Calculated properties

compound & space group & expt. & method & volume [Å³/atom] \\
\hline
trigonal Cd & P-3m1 & Cd (P63/mmc): volume 21.59 Å³/atom (diffraction) & r2SCAN & 22.2 \\
monoclinic CuAl$_2$Cl$_8$ & P2$_1$/c & volume 27.25 Å³/atom (diffraction) & r²SCAN+rVV10 & 25.3 \\